In the lab, SnS2 (P-3m1) shows a formation enthalpy of -167 kJ/mol (298 K). With PBE+D3(BJ), we obtain for tin disulfide [P42/mnm] an E_form of -0.3 eV/atom.
With GGA-PBE, we obtain for CoCu3 [Pmmm] a near-Fermi-level density of states (DOS, window half-width ≈ 0.2 eV) of 0.837 states/eV per atom, an average v_F of 3.072 10⁵ m/s, a spin polarization near the Fermi level of -62.26 % and a largest local magnetic moment (spin contribution) of 1.491 Bohr magnetons.
With vdW-DF-C09, we obtain for CaH2 [Fm-3m] (at 3 GPa) a calculated bandgap of 0.0 eV.
With GGA-PBE, we obtain for SrTaSbO6 [F-43m] a volume of 14 Å³/atom.
With GGA-PBEsol, we obtain for Mg2HfZrO6 [Fm-3m] an E_form of -2.6 eV/atom.
With r²SCAN, we obtain for cubic perovskite CaMoO3 [Pm-3m] (at a pressure of 12 GPa) a calculated bandgap of 0.0 eV.
With WC, we obtain for Al2PAs [R3m] a volume of 22 Å³/atom.
Calculations on Pb2CoZnS4 [P4/mmm] (at a pressure of 2 GPa) with GGA-PBEsol yield a magnetic moment of 0.2 Bohr magnetons per atom.
Measurements on Si3N4 (Fd-3m) find a band gap of 5.05 eV (γ, spinel). Calculations on gamma-silicon nitride [Fd-3m] with HSE06@PBE yield a calculated bandgap of 4.7 eV.
With GGA-PBEsol, we obtain for InSc4N5 [I4/m] a lowest zone-center optical phonon frequency (negative if imaginary) of 166.0 cm-1 and a direction-averaged optical dielectric constant of 10.04.
With PBE+U, we obtain for Eu2PdGa10 [I4/mmm] a largest local magnetic moment (spin contribution) of 6.730 Bohr magnetons.
With GGA-PBEsol, we obtain for SiCO4 [P2] a bulk modulus B_0 of 105 GPa.
Calculations on BiSbTe3 [Pmc21] (+0.8% biaxial strain in the (001) plane) with PBE+D3(BJ) yield a CBM effective mass of 0.10 m₀.
Experiment gives unstrained AgCrO2 (R-3m) a volume of 11.90 Å³/atom (diffraction). With SevenNet-l3i5 (machine-learned potential), we obtain for AgCrO2 [C2/m] (+0.75% biaxial strain in the (010) plane) a volume of 13 Å³/atom.
Calculations on CsRbZrF6 [P-3m1] (+1.5% [1-100] uniaxial strain, lateral dimensions fixed) with HSE06@PBE yield a calculated minimum vertical band gap of 9.530 eV.
With r²SCAN, we obtain for TiPtSiGe [Pmc21] (+3% (001) biaxial strain) a unit cell dimension a of 3.479 Å, a unit cell dimension b of 6.670 Å, a cell parameter along the c axis of 5.700 Å, a density of 8.628 g/cm3, a mean nearest-neighbour distance of 2.504 Å and a shortest Pt nearest-neighbour distance of 2.417 Å.
Calculations on Cs2SiSe3 [C2/m] with PBE+D3(BJ) yield a CBM effective mass of 1.20 m₀.
Calculations on Rb4KNaAu2O2 [P4/mmm] with GGA-PBEsol yield a hole conductivity effective mass (directional harmonic mean) of 1.447 m₀.
With GGA-PBE, we obtain for Sr2ZrSnO6 [Pmna] a volume of 14 Å³/atom.
With GGA-PBE, we obtain for lithium orthosilicate [Cmcm] a hole conductivity effective mass (directional harmonic mean) of 2.688 m₀.
Calculations on Cu2Ta2P3Cl3 [Amm2] with GGA-PBE yield a volume of 18 Å³/atom.
Calculations on Na4Co3O6 [Cm] with PBE+U yield a magnetic moment of 0.5 Bohr magnetons per atom.
Calculations on CuFeOTe [P3m1] with r²SCAN (remark: not the ground state) yield a magnetic moment of 1.0 Bohr magnetons per atom.
With GGA-PBEsol, we obtain for In10SbP3As6 [P1] (shear strain of +1.5% between the [001] and [100] directions) a strain-induced change in total energy of 0.547 meV atom⁻¹ and a τ of 0.449 GPa.